DFT results

ZrSnTe (P4/nmm, #129); PBEsol; mean atomic volume: 24 Å³/atom
SnGe4 (C2/m); r²SCAN; mass density: 5.407 g cm⁻³; avg. NN distance r$_{NN}$: 2.492 Å; lattice constant a: 13.74 Å; unit-cell edge length b: 4.139 Å; length of lattice vector c: 10.14 Å; interaxial angle β in the conventional cell: 119.3 °
AlBAs$_{2}$ (P-4m2, #115), +1% biaxial strain in the (001) plane; PBEsol (remark: without LO-TO splitting); highest-frequency Γ mode without LO–TO splitting: 596 cm^-1
Al$_{2}$AsBi (C222, #21); PBEsol; E$_{form}$: -0.1 eV per atom
ScInGa$_{2}$N$_{4}$ (Cm, #8); TASK; theoretical smallest valence-to-conduction band gap at the same k-point: 2.697 eV
Ga$_{4}$TeSe$_{2}$S (Cm, #8); rVV10; B$_{0}$: 30 GPa
Mg2SeTe (P4/mmm); WC; m$_{e}$*: 0.24 m0
HfZrPt$_{2}$Se$_{4}$Te$_{4}$ (C2/m, #12); rVV10; mean atomic volume: 26 Å³/atom
Hf$_{2}$ZrAl (P4/mmm, #123); PBEsol; E$_{form}$: -0.3 eV per atom
CdZn$_{3}$O$_{4}$ (R3m, #160), -2.4% biaxial strain in the (11-20) plane, other dimensions held; r²SCAN; mean in-plane stress (negative in compression): -7.928 GPa
Ti4N2PSe (P-6m2); MACE-MPA-0 (machine-learned potential) (remark: without LO-TO splitting); highest-frequency Γ mode without LO–TO splitting: 454 cm^-1
AgCuSc2Se4 (I-42m), -0.75% uniaxial strain along [001]; HLE17; theoretical smallest valence-to-conduction band gap at the same k-point: 1.780 eV
RuIr7 (Fm-3m); MS2; DOS near E$_{F}$ (about ±0.2 eV): 0.826 states/eV per atom
LiReCl$_{6}$ (C2/m, #12); HISS; maximum atom-resolved spin moment: 1.478 μ_B
MgY$_{2}$Ag (P4/mmm, #123); LDA; DOS near E$_{F}$ (about ±0.2 eV): 0.935 states/eV per atom; mean Fermi velocity ⟨v$_{F}$⟩: 2.680 10⁵ m/s
InAlPAs (Pmm2), -3.6% biaxial strain in the (010) plane, other dimensions held; HSE06; theoretical band gap: 1.5 eV
RbNaAg2Se2 (P-3m1); LMBJ; directionally averaged hole effective mass (harmonic mean): 0.347 m0
NaCaLaBr6 (P3); HSE06; theoretical band gap: 5.0 eV
ZrO$_{2}$ (P4$_{2}$/nmc, #137); PBEsol; mean atomic volume: 11 Å³/atom [measured: volume = 11.16 Å³/atom (diffraction)]
CsK$_{4}$CuO$_{2}$Se (P4/mmm, #123), +1.5% uniaxial strain along [001]; r²SCAN+D3(BJ)-ATM; strain energy E$_{s}$: 1.085 meV per atom; uniaxial stress σ (positive in tension): 0.791 GPa
Pb$_{4}$CdSTe$_{4}$ (R-3m, #166); PBEsol (remark: doubtful); m$_{e}$*: 0.17 m0
In$_{3}$Ga$_{3}$Sb$_{2}$As$_{3}$P (Cm, #8); PBEsol; G$_{H}$: 29.59 GPa; Young's modulus (Voigt–Reuss–Hill average): 75.52 GPa; highest Γ-point phonon frequency of the simulation cell: 324.8 cm^-1; mixing enthalpy with respect to Cm In$_{3}$Ga$_{3}$Sb$_{2}$P$_{4}$ and Cm In$_{3}$Ga$_{3}$Sb$_{2}$As$_{4}$: 4.620 meV per atom; Poisson's ratio ν$_{H}$ in the Hill approximation: 0.276; Vickers hardness predicted by an empirical model: 4.468 GPa
BaPtWO6 (P312); AM05 (remark: doubtful); m$_{e}$*: 2.39 m0
CsLiCl2 (P4/nmm); PBEsol; E$_{form}$: -2.0 eV per atom